formula	space group	system	theory	atomic volume [Å^3/atom]	experimental value
MgZn2F6	P-31m	at 12 GPa	SevenNet-l3i5+D3(BJ) (machine-learned potential)	10	-
BiFeTe	P2$_{1}$/c	-	LDA+U	21	-
IrV$_{2}$Ti	F-43m	-	MS1	14	-
SnGeSi$_{6}$	Pmm2	-	GFN1-xTB (tight binding)	23	-
Ruddlesden-Popper SnBa$_{2}$O$_{4}$	-	-	PBEsol	16	volume = 16.17 Å³/atom (diffraction)
Na2Li2SrP2	R-3m	-	HSE06	21	-
Nb2V3Cr	Cmmm	-	PET-OMat-S (machine-learned potential)	15	-
CuPdLaCa	F-43m	-	LDA	22	-